Simulation summary

Nb2WMo intermetallic [Fm-3m] by PBEsol+DMFT -> largest persistent d-electron local moment in the paramagnet 0.066 Bohr magnetons, largest instantaneous d-shell magnetic moment 1.747 Bohr magnetons, quasiparticle mass renormalization 1.061
Fe2Pd8Pt [C2/m] by DFT (PBEsol) -> density of states N(E) averaged over approximately EF ± 0.4 eV 0.999 states/eV per atom, spin polarization P close to the Fermi level -26.09 %, largest local magnetic moment (spin contribution) 3.200 Bohr magnetons
Mn2Al intermetallic [I4/mmm] by optPBE-vdW -> C13 159.6 GPa, C33 271.3 GPa, C44 171.8 GPa, Poisson's ratio νH in the Hill approximation 0.245, longitudinal sound velocity vl (polycrystalline) 7.526 km/s, transverse sound velocity vt of the polycrystalline aggregate 4.372 km/s
Ti5N4 [I4/m] by MACE-MPA-0 (machine-learned potential) -> C44 138.2 GPa, Poisson's ratio νH in the Hill approximation 0.223, longitudinal sound velocity vl (polycrystalline) 8.980 km/s, transverse sound velocity vt of the polycrystalline aggregate 5.360 km/s, Debye temperature from elastic wave velocities 800.5 K
IrS2 (iridium sulfide) [Pa-3] by HSE12+SOC -> density of states N(E) averaged over approximately EF ± 0.4 eV 0.552 states/eV per atom
AuCd2GaS4 [I-42m] by PET-MAD-S 1.6+D3(BJ) (machine-learned potential) (remark: without LO-TO splitting) -> highest phonon wavenumber at q = 0 (without LO–TO splitting) 343 cm-1
MnGe [P213], -3% uniaxial strain along [001] by HSE12s -> magnetic moment per atom 1.5 μB per atom; vs lab value: unstrained MnGe (B20, P213): saturation moment per atom = 0.95 μB (in a saturating field, 5 K, approximate; field-induced technical saturation above about 13 T, helimagnet, magnetization curves)
tapiolite FeTa2O6 by DFT (r2SCAN) -> cell volume per atom 12 A^3/atom; vs lab value: volume = 11.52 Å³/atom (diffraction)
Ga7N3As4 [R3m], P = 8 GPa by DFT (r2SCAN) -> density of states N(E) averaged over approximately EF ± 0.4 eV 0.053 states/eV per atom
Au7Ag2In2 intermetallic [C2/m] by WC -> density of states N(E) averaged over approximately EF ± 0.4 eV 0.301 states/eV per atom
La2AsSe [Fmmm] by HISS -> calculated electronic band gap 0.0 eV
SiC [P-4m2], -1% isotropic strain within the (001) plane by GFN1-xTB (tight binding) -> cell volume per atom 11 A^3/atom; vs lab value: unstrained SiC (R3m): volume = 10.33 Å³/atom (diffraction)